Simulation summary

dhcp Al was studied in GGA-PBEsol, where its DOS within ~0.2 eV of E_F equals 0.404 states/eV per atom.
ordered In0.5Al0.5Sb in P3m1, #156 was studied in r²SCAN, where its density equals 4.960 g cm⁻³, its ⟨d_NN⟩ equals 2.719 Å, its a-axis lattice constant equals 4.486 Å, its lattice constant c equals 7.401 Å and its average distance from the Sb site to its 4 nearest neighbors equals 2.758 Å.
Within rVV10, a sheet of GeSb2Se4 (remark: doubtful) is found to have an electron affinity of 5.7 eV.
Within r²SCAN, Hf2ZrVO8 in Cmmm (-1.2% biaxial strain in the (001) plane) is found to have a calculated band gap of 0.5 eV.
Within PET-MAD-S 1.6 (machine-learned potential), In2AlAs3 in I-4m2, #119 is found to have an atomic volume of 26 Å³ per atom.
SrZn5 in P6/mmm was studied in GGA-PBEsol, where its atomic volume equals 18 Å³ per atom. When SrZn5 (Pnma) is measured, the volume is 19.59 Å³/atom (diffraction).
Rb3K3Ag2O2 in Pmmm, #47 was studied in PBE0, where its calculated band gap equals 1.7 eV.
Na3AsSe4 in P-421c, #114 was studied in GGA-PBEsol, where its direction-averaged hole mass m_h (harmonic mean) equals 0.731 m_e.
ordered HgS0.5Te0.5 in P-4m2, #115 (+1.5% strain applied along the [001] axis) was studied in GGA-PBEsol, where its atomic volume equals 30 Å³ per atom.
Within PW91, ordered AlP0.5As0.5 in R3m, #160 is found to have an atomic volume of 22 Å³ per atom.
A sheet of GeSnS2Se2 (uniaxial strain of +2.4% parallel to the shortest primitive vector) was studied in GGA-PBEsol, where its direction-averaged hole mass m_h (harmonic mean) equals 0.425 m_e, its strain energy equals 4.164 meV atom⁻¹ and its 2D uniaxial stress σ (positive in tension) equals 1.504 N/m.
Within GGA-PBE, GeSiCSn in Cm (+1.5% uniaxial strain along [001]) is found to have a DOS within ~0.2 eV of E_F of 0.285 states/eV per atom.